Computed values

SCAN predicts that SrCaAg (I4mm, tetragonal) has a DOS near E_F (about ±0.2 eV) of 0.802 states/eV per atom and a ⟨v_F⟩ of 4.534 10⁵ m/s.
LMBJ predicts that Ba2SrCaP2O (Immm) has a hole effective mass (harmonic mean over directions) of 0.435 mₑ.
r²SCAN gives FePtMn2Ni4 (Amm2) a net magnetization of 1.67 μB/atom.
r²SCAN gives neutral H at an interstitial site in NbRhCo4 (F-43m, cubic) (24-atom supercell) a DOS near E_F (about ±0.4 eV) of 0.967 states/eV per atom, a spin polarisation in the vicinity of the Fermi level of -59.64 %, a total spin magnetic moment of the cell of 27.07 μ_B and a largest atomic spin magnetic moment of 1.791 μ_B.
HSEsol gives a neutral O-site vacancy (next to 6 Ba) in Ba4RhO6 (I4/mmm, tetragonal) (33-atom supercell) (remark: doubtful: the run may have ended in a false, metastable or unconverged electronic or spin state) a DOS near E_F (about ±0.4 eV) of 0.228 states/eV per atom.
SG4 predicts that Sb substituting for Si in AuAg2SiSe4 (I-42m) (1 in 4) (remark: doubtful: it includes the strain energy of another functional's geometry) has a substitutional energy of 0.99 eV.
PBEsol gives a neutral Ag-site vacancy (7-fold site) in BaAg8Te6 (R-3, rhombohedral) (supercell size: 30 atoms, reference: pure elements) a formation energy E_f of 0.27 eV.
PET-OMat-S (machine-learned potential) gives Mn4Fe4Co (I4/mmm) a ΔE_f of 0.06 eV atom⁻¹.
r2SCAN+rVV10 gives an Al dopant on a Ni site in K2NiF4-type Rb2NiF4 (on 1 of 4 sublattice sites) a computed widest band gap in the vicinity of the Fermi level of 1.733 eV and a computed E_gap (HOMO-LUMO) of 0.000 eV.
PET-OMat-S (machine-learned potential) predicts that a (1 0 0) slab of Fe4Pt2Pd2Ni (C2/m, monoclinic) (16.1 Å thick film) has a surface energy σ of 1.89 J m-2.
PBEsol+D3(BJ) gives HgHI (P1, triclinic) (remark: doubtful) a hole effective mass (harmonic mean over directions) of 3.728 mₑ.
PBEsol0 predicts that Sr2NbSbO7 (Cm, monoclinic) (remark: doubtful: it includes the strain energy of another functional's geometry) has an excess enthalpy over a mechanical mixture of Cmc21 Sr2Nb2O7 and Cmc21 Sr2Sb2O7 of -12.85 meV/atom.
PBEsol predicts that ordered GaP0.5As0.5 (P21/m, monoclinic) has an average volume per atom of 21.5 Å³/atom.
PBEsol predicts that a Mg dopant on a Ca site in BaSrCaFeO6 (F-43m, cubic) (on 1 of 4 sublattice sites) has a substitutional energy of 0.69 eV.
r²SCAN predicts that CrB-type vanadium monoboride (Cmcm, orthorhombic) has a lattice parameter a of 3.031 Å, a unit-cell parameter b of 8.004 Å, a cell length c of 2.957 Å, a theoretical density of 5.718 g/cm3, a ⟨d_NN⟩ of 2.005 Å and a shortest nearest-neighbor distance of 1.787 Å. Measurements on it find a = 3.062, b = 8.05, c = 2.973 Å (295 K, diffraction, on the paper's own axes) and a density of 5.6 g/cm³.
PBEsol gives an Y dopant on a Zr site in HfZrTiPd4As4 (Pm, monoclinic) (on 1 of 4 sublattice sites) a substitutional energy of -0.17 eV.
MS-B86bl gives a two-dimensional crystal of ZrSnTe4 an electron work function of 5.25 eV.
r²SCAN predicts that Mg substituting for Ge in half-Heusler TiPtGe (F-43m) (1 in 8) has a computed widest band gap in the vicinity of the Fermi level of 0.533 eV and a computed E_gap (HOMO-LUMO) of 0.000 eV.
optB88-vdW predicts that a Ga dopant on a W site in WRh3 (P63/mmc, hexagonal) (x_Ga = 25%) has a DOS near E_F (about ±0.4 eV) of 0.774 states/eV per atom.
r2SCAN+D3(BJ)-ATM predicts that neutral H at an interstitial site in SrSnP2O8 (P-3, trigonal) (36-atom supercell) has a total spin magnetic moment of the cell of 1 μ_B and a largest atomic spin magnetic moment of 0.255 μ_B.
r2SCAN0 predicts that Li2CdSiTe2Se2 (C2, monoclinic) has an excess enthalpy over a mechanical mixture of I-42m Li2CdSiSe4 and I-42m Li2CdSiTe4 of 6.678 meV/atom.
HSE06 predicts that Co3IrAl2Ga2 (Pmmm, orthorhombic) (remark: doubtful) has a highest Γ-point phonon frequency of the simulation cell of 336.4 cm^-1.
HSE06 predicts that a Co dopant on an Al site in Y3AlO6 (Cmc21, orthorhombic) (on 1 of 4 sublattice sites) has a computed widest band gap in the vicinity of the Fermi level of 3.413 eV, a computed E_gap (HOMO-LUMO) of 3.413 eV, a total spin magnetic moment of the cell of 4 μ_B and a largest atomic spin magnetic moment of 2.959 μ_B.
PBEsol+DMFT gives Ta4VNi (Amm2, orthorhombic) a largest paramagnetic-state d-shell local moment at long times of 0.366 μ_B, a largest instantaneous d-electron local moment of 1.853 μ_B and a quasiparticle mass renormalization of 1.159.
r²SCAN gives Ta2Ti4SnPb (C2) a theoretical density of 9.932 g/cm3, a ⟨d_NN⟩ of 2.701 Å, a lattice parameter a of 12.91 Å, a unit-cell parameter b of 7.422 Å, a cell length c of 7.541 Å and a conventional unit cell angle β of 125.5 degrees.
optPBE-vdW predicts that a (1 0 0) slab of perovskite lanthanum titanium trioxide (Pnma, orthorhombic) (5.6 Å thick film) has a DOS near E_F (about ±0.2 eV) of 0.553 states/eV per atom.
r²SCAN predicts that a Mg dopant on an In site in AgZnIn (P3m1, trigonal) (on 1 of 9 sublattice sites) has a lattice parameter a of 3.105 Å, a cell length c of 6.750 Å, a mean dopant–neighbour distance over the 12 closest atoms of 3.006 Å and a relative change in volume per atom of -1.183 %.
PBEsol gives a (11-20) slab of Al2B2P3As (P3m1, trigonal) (3.5 Å thick film) an E_vac − E_CBM of 4.28 eV.
LDA predicts that the (10-10) surface of BaCu2In (P63/mmc) (11.7 Å film) has an electron work function of 3.08 eV.
HISS gives a sheet of Zr2Se3Te a VBM depth below vacuum of 5.83 eV.
PET-OMAD-S (machine-learned potential) gives a (1 0 0) slab of Sr2In3 (Fdd2, orthorhombic) (5.6 Å thick film) a surface energy σ of 0.62 J m-2.
r2SCAN+D3(BJ)-ATM gives a neutral Ti-site vacancy in ordered Zr0.75Ti0.25N (P-1, triclinic) (supercell size: 32 atoms, reference: pure elements) a formation energy E_f of 2.63 eV.